Simulation summary

GGA-PBE run on Ta2AsP (Imm2), neutral tantalum self-interstitial (Ta_i), 36-site supercell, all Δμ = 0 relative to the elemental phases finished: energy of formation = 6.86 eV
r²SCAN run on CrPS4 (C2/m) finished: calculated band gap = 1.14 eV; vs expt.: optical gap = 1.4 eV (optical absorption edge)
PBE+D3(BJ) run on In6TeSe2S3 (Cm) finished: ρ = 5.143 g/cm3, mean NN distance = 2.617 Å, length of lattice vector a = 6.945 Å, lattice parameter b = 12.03 Å, cell length c = 8.590 Å, cell angle beta (conventional cell) = 105.5 °
r²SCAN run on In3Ru(001) (P4_2/mnm), 3.6 Å slab finished: mean NN distance = 2.695 Å, separation of the film's two opposite outermost atomic planes = 3.785 Å, shortest interatomic distance d_min = 2.347 Å
SevenNet-0 (machine-learned potential) run on OsNbLi2O6 (R-3) finished: average volume per atom = 10.8 A^3/atom
GGA-PBEsol run on TaSiC2(10-10) (P6_3mc), 5.5 Å slab finished: E_vac − E_VBM = 5.18 eV
PET-OMat-S (machine-learned potential) run on WNbSe4 (P-6m2), indium incorporated on the tungsten sublattice (In_W), site fraction 1/4 (remark: doubtful: it includes the strain energy of another functional's geometry) finished: energy of substitution = 3.04 eV
rigid-ion Morse (force field) run on Sn2CaSrO6 (Fm-3m) finished: isotropic shear modulus μ (Hill approximation) = 93.62 GPa, Young's modulus E in the Hill approximation = 234.3 GPa, max. Γ phonon freq. (computed cell) = 911.1 cm^-1, Hill-averaged Poisson ratio = 0.251, vL (polycrystal) = 6.973 km s⁻¹, transverse elastic wave velocity in the polycrystal = 4.019 km s⁻¹
PBE0@PBE run on strontiofluorite (SrF2), (110) facet, 10.2 Å slab finished: E_vac − E_VBM = 8.64 eV; vs expt.: SrF2 (Fm-3m): ionisation energy = 10.96 eV (printed as work function, counted from valence band top)
r²SCAN run on InN(10-10), 12.3 Å slab finished: calculated band gap = 0.35 eV; vs expt.: bulk InN (P63mc): band gap = 0.7 eV (300 K, direct)
LDA run on ScGaO3 (R3c), (11-20) surface, 7.7 Å film finished: EA = 4.12 eV
GGA-PBE run on Cd6SSe5 (P3m1), neutral sulfur-on-selenium antisite (S_Se) (site 4 of 5), 36-site supercell, all Δμ = 0 relative to the elemental phases finished: energy of formation = -0.01 eV